Calculated properties

Q: What does HSE06 + spin-orbit coupling give for free holes in YSc3(BO3)4 (space group P-1, #2)?
A: The absolute Seebeck coefficient S(T = 900 K) at doping level N = 1e+18 cm⁻³ is 857 μV/K, the absolute Seebeck coefficient S(T = 900 K) at doping level N = 1e+19 cm⁻³ is 659 μV/K, the absolute Seebeck coefficient S(T = 900 K) at doping level N = 1e+20 cm⁻³ is 461 μV/K and the absolute Seebeck coefficient S(T = 900 K) at doping level N = 1e+21 cm⁻³ is 264 μV/K.

Task: estimate the r2SCAN+U result for InCrF6 (indium chromium fluoride) (space group R-3, #148) (at 600 K).
Answer: frequency at 50% cumulative lattice thermal conductivity 55 cm-1 and frequency at 90% cumulative lattice thermal conductivity 167 cm-1

Q: What does r2SCAN give for intermetallic BaZn2Sn2 (space group P4/nmm, #129)?
A: The ∂Pa/∂T at constant strain at room temperature is 2.8 MPa/K, the b-axis thermal pressure coefficient at room temperature is 2.8 MPa/K and the ∂Pc/∂T at constant strain at room temperature is 2.5 MPa/K.

Task: estimate the HSE06 + spin-orbit coupling result for mobile electrons in Cd2GeSiP4 (space group I-4, #82).
Answer: maximum PF/τ at room temperature 15 ×10¹⁰ W/(m K² s), maximum PF/τ at 600 K 40 ×10¹⁰ W/(m K² s) and maximum PF/τ at 900 K 66 ×10¹⁰ W/(m K² s)

Q: What does HSE06 + spin-orbit coupling give for ordered Ba0.5Ca0.5Te (space group R-3m, #166)?
A: The intrinsic σ/τ along the a axis at 900 K is 5.8e-05 ×10¹⁸ per Ω m s and the conductivity-to-relaxation-time ratio (undoped, c direction, 900 K) is 6e-05 ×10¹⁸ per Ω m s.

In the lab, AgZnPS4 (Pna21) shows a volume of 20.59 Å³/atom (diffraction).
Q: What does r2SCAN give for AgZnPS4 (space group Pna21, #33)?
A: The V/N is 20.9 A^3/atom.

Task: estimate the r2SCAN result for KBrF4 (space group I4/mcm).
Answer: highest polar LO phonon frequency 581 cm-1

Task: estimate the HSE06 + spin-orbit coupling result for HgZnTe2 (space group P-4m2).
Answer: σ/τ (undoped, 600 K) 0.0030 ×10¹⁸ per Ω m s and σ/τ (undoped, 900 K) 0.051 ×10¹⁸ per Ω m s

Q: What does r2SCAN give for LaScIrO6 (lanthanum scandium iridium oxide) (space group P-31c, #163) (remark: without LO-TO splitting)?
A: The maximum zone-center phonon frequency (no LO-TO splitting) is 725 cm-1.

Q: What does r2SCAN give for Pb5Zr4TiO15 (lead zirconium titanium oxide) (space group Cm, #8)?
A: The closest Ti–O contact distance is 1.83 Å, the closest Zr–O contact distance is 2.03 Å and the closest Pb–O contact distance is 2.40 Å.

Q: What does r2SCAN give for Zr3AlN (zirconium aluminum nitride) (space group Cmcm, #63)?
A: The (1/ρ)(dρ/dT) at room temperature is 0.39 % per K, the ρ(77 K) is 3.8 uOhm cm, the ρ_wire (8 nm, 300 K, best of three axes) is 22 uOhm cm, the 300 K current-weighted mean free path of conduction electrons is 5.1 nm, the τ_Drude (300 K) is 11 fs and the electron thermal conductivity ke at room temperature (WF law) is 23 W m⁻¹ K⁻¹.

Q: What does r2SCAN give for MgGeB2O6 (space group C2/c, #15) (at 300 K)?
A: The wavenumber below which modes carry 50% of the heat in a polycrystal with 100 nm grains is 119 cm-1 and the wavenumber below which modes carry 90% of the heat in a polycrystal with 100 nm grains is 354 cm-1.

Q: What does HSE06 + spin-orbit coupling give for free holes in cubic ZnO2?
A: The maximum PF/τ at room temperature is 17 ×10¹⁰ W/(m K² s), the maximum PF/τ at 600 K is 50 ×10¹⁰ W/(m K² s) and the maximum PF/τ at 900 K is 87 ×10¹⁰ W/(m K² s).

Q: What does r2SCAN give for Y2CS (space group R-3m, #166)?
A: The energy above the convex hull is 0.0 meV/atom, the cohesive energy per atom is 6.24 eV per atom and the volumetric mass density is 4.83 g/cm³.

Q: What does r2SCAN give for NbRhSn half-Heusler (remark: without LO-TO splitting)?
A: The maximum zone-center phonon frequency (no LO-TO splitting) is 221 cm-1.

Task: estimate the r2SCAN+U and HSE06 result for Li3MnO4 (lithium manganese oxide) (space group Pmn21, #31).
Answer: highest polar LO phonon frequency 893 cm-1